Calculated properties

Calculations on Te (No. 152) with DFT (PBE) yield a G_VRH of 26.32 GPa, an isotropic Young's modulus in the Voigt–Reuss–Hill (VRH) scheme of 66.47 GPa, an elastic constant C11 of 68.50 GPa, an elastic constant C12 of 18.40 GPa, an elastic constant C13 of 45.63 GPa and an elastic constant C33 of 94.64 GPa. In experiments on it, the shear modulus is 16 GPa (trigonal), the Young's modulus is 41 GPa, the C11 is 33 GPa (single crystal), the C12 is 9 GPa (single crystal, 293 K, ultrasonic), the C13 is 25.7 GPa (trigonal, single crystal, 298 K) and the C33 is 72.2 GPa (trigonal, single crystal).
Calculations on InSbSe2Te (No. 160) with DFT (LDA) yield a lowest optical phonon frequency at Γ (imaginary shown as negative) of 52.80 cm⁻¹.
With DFT (PBE), we obtain for KNiO2 (potassium nickel oxide) (No. 122) a hole eff. mass (directional harmonic avg.) of 3.246 m_e and a maximum atom-resolved spin moment of 1.292 Bohr magnetons.
Calculations on ordered WSe1.5Te0.5 (No. 156) with DFT (r2SCAN) (remark: doubtful: it includes the strain energy of another functional's geometry) yield an enthalpy of formation of -0.43 eV atom⁻¹.
Calculations on PdP2 (palladium phosphide) (No. 15) ((001) biaxial strain, ε = +1.5%) with DFT (r2SCAN) yield a me* of 0.25 m_e.
Calculations on ordered Ga0.2Al0.8As (No. 160) (+1% (11-20) biaxial strain, out-of-plane dimension fixed) with PET-OMat-S (machine-learned potential) yield a strain energy Es of 2.365 meV atom⁻¹ and an average in-plane stress (σxx + σyy)/2 (tensile > 0) of 1.557 GPa.
Calculations on intermetallic RbMgNdHg (No. 216) with MS2 (remark: not the ground state) yield a calculated energy band gap of 0.00 eV.
With vdW-DF, we obtain for BVO4 (No. 82) (under uniaxial strain of +1.6% in the [110] direction, other dimensions fixed) (remark: doubtful) a hole eff. mass (directional harmonic avg.) of 2.732 m_e.
With DFT (PBEsol), we obtain for willemite-II Si3N4 (No. 220) (external pressure of 2 GPa) a lowest optical phonon frequency at Γ (imaginary shown as negative) of 272.1 cm⁻¹ and an average electronic part of the relative permittivity of 4.722. Experiment gives Si3N4 (P63/m) at ambient pressure an electronic permittivity of 4.
With HSE06@PBE, we obtain for LuInGa2O6 (P-3m1) (-3% biaxial strain in the (0001) plane, other dimensions held) a calculated energy band gap of 4.30 eV.
Calculations on tetragonal BaTiO3 (+0.5% [001] uniaxial strain) with DFT (PBEsol) yield a mean ε_trans of -0.108 %.
With DFT (PBEsol), we obtain for K5AgSe3 (potassium silver selenide) (No. 189) a lowest optical phonon frequency at Γ (imaginary shown as negative) of 24.23 cm⁻¹.